First-principles data

* SiHfCN [Cm]: DFT-r2SCAN mean distance from the Si site to its 6 nearest neighbours 2.208 Å
* TiMoN [#109]: SevenNet-l3i5 (machine-learned potential) bulk modulus 224 GPa
* TiTaW2 [#35]: DFT-PBE volume 17 Å³/atom
* C49 TiSi2 [Cmcm]: DFT-PBE density 4.017 g/cm³, mean distance to the nearest neighbour 2.503 Å, lattice constant a 3.547 Å, lattice constant b 13.56 Å, lattice constant c 3.578 Å, mean distance from the Ti site to its 10 nearest neighbours 2.669 Å [experimental value: density = 3.85 g/cm³ (C49, X-ray); TiSi2 (Cmcm): a = 3.55, b = 13.49, c = 3.55 Å (film, X-ray diffraction, on the paper's own axes)]
* B-Nb2O5 [C2/c], +2% uniaxial strain along [010], other dimensions held: DFT-PBEsol electron effective mass 1.07 m_e [experimental value: Nb2O5 (α): electron mass = 4 m_e (oxygen-deficient, n-type, Seebeck effect)]
* cadmium germanium nitride [#156], biaxially strained by +2% in the (0001) plane: DFT (LDA) volume 14 Å³/atom
* ordered Hg0.25Zn0.75S [#156], biaxially strained by -0.75% in the (0001) plane: DFT-PBE volume 22 Å³/atom
* Ta2Nb4C3 [#164]: DFT-r2SCAN volume 14 Å³/atom
* SnHfO3 [#148], biaxially strained by +1.5% in the (0001) plane: r2SCAN+rVV10 hole mass (harmonic mean over directions) 0.567 m_e, energy relative to the unstrained cell 4.865 meV/atom, mean in-plane stress, positive in tension 3.180 GPa
* FeCoPdAu [#47]: EAM (force field) bulk modulus 175 GPa
* Hf2MoNbN4 [#187]: DFT-r2SCAN volume 11 Å³/atom
* cuprite-type disilver oxide, at 2 gigapascals: PET-OMat-S (machine-learned potential) lowest optical phonon at the zone centre (negative if imaginary) 23.46 cm⁻¹
* Ge2SiN4 [#11], biaxially strained by -3% in the (001) plane: LAK computed band gap 3.8 eV
* Ga2NP [#156], biaxially strained by +3% in the (0001) plane: DFT-PBE strain normal to the (0001) plane -1.230 %
* cubic caesium manganese fluoride [#221], lattice fixed to that of CsCdF3: DFT-PBEsol shear modulus (Hill average) 21.91 GPa, Young's modulus (Hill average) 55.97 GPa, elastic constant C11 63.56 GPa, elastic constant C12 31.11 GPa, elastic constant C44 26.79 GPa, largest spin moment on one atom 4.482 μB [experimental value: unstrained CsMnF3 (Pm-3m): ordered moment = 4.77 μB (for Mn, 10 K, neutron powder diffraction)]
* BaSnN3 [#221], at 1.5 gigapascals: DFT-r2SCAN lowest optical phonon at the zone centre (negative if imaginary) 129.5 cm⁻¹
* LaAgO2 [#194], at 10 gigapascals: BLYP static dielectric constant 10
* Au5Ag6Sn3 [#156]: DFT-PBE density of states within about 0.4 eV of the Fermi level 0.349 states/eV per atom
* boron monophosphide [#194]: DFT (LDA) elastic constant C44 7.49 GPa, Poisson's ratio (Hill average) 0.232 [experimental value: BP (F-43m): Poisson's ratio = 0.15 (polycrystal, derived from nanoindentation modulus and X-ray bulk modulus)]
* ZrVH4 [#166]: MACE-MPA-0 (machine-learned potential) (remark: without LO-TO splitting) highest zone-center phonon 1320 cm-1
* HfMoCN [R3m]: PET-MAD-S 1.6 (machine-learned potential) shear modulus (Hill average) 121.8 GPa, Young's modulus (Hill average) 317.1 GPa, elastic constant C11 423.7 GPa, elastic constant C12 189.2 GPa, elastic constant C13 190.1 GPa, elastic constant C33 413.0 GPa
* Co2Sn [#194], at 6 gigapascals: DFT-r2SCAN volume 13 Å³/atom [experimental value: Co2Sn (P63/mmc) at ambient pressure: volume = 12.62 Å³/atom (diffraction)]
* ZrSi3C2Ge2 [#156]: rVV10 density of states within about 0.2 eV of the Fermi level 0.326 states/eV per atom
* rock-salt lutetium monosulfide [#225]: DFT-PBE density 8.841 g/cm³, mean distance to the nearest neighbour 2.689 Å, lattice constant a 5.378 Å, mean distance from the S site to its 6 nearest neighbours 2.689 Å [experimental value: a = 5.356 Å (diffraction)]
* SnSi3O8 [C2/m], -3% biaxial strain in the (010) plane: rigid-ion Morse (force field) energy relative to the unstrained cell 26.32 meV/atom, mean in-plane stress, positive in tension -16.03 GPa
* alpha-magnesium dihydride, at 16 gigapascals: PBE0 computed smallest direct gap 6.731 eV
* Ga4PAsSb2 [#1], [100] axis strained by +2.25%, remaining dimensions unchanged: DFT-PBE energy relative to the unstrained cell 3.983 meV/atom, uniaxial stress, positive in tension 2.276 GPa
* Fe5Ni [C2/m], +2.4% uniaxial strain along [010]: PET-OMat-S (machine-learned potential) volume 12 Å³/atom
* TiAu4 [#87]: DFT-PBEsol (remark: doubtful) density of states within about 0.2 eV of the Fermi level 0.498 states/eV per atom
* K2PdC2 [#164]: DFT-PBEsol shear modulus (Hill average) 16.70 GPa, Young's modulus (Hill average) 43.68 GPa, elastic constant C11 38.76 GPa, elastic constant C12 17.33 GPa, elastic constant C13 11.05 GPa
* Ca3HgO4 [#123]: DFT-PBEsol formation energy -2.4 eV/atom
* Mo3VS4Se4 [P3m1], +1% biaxial strain in the (0001) plane: rSCAN magnetic moment 0.1 μB/atom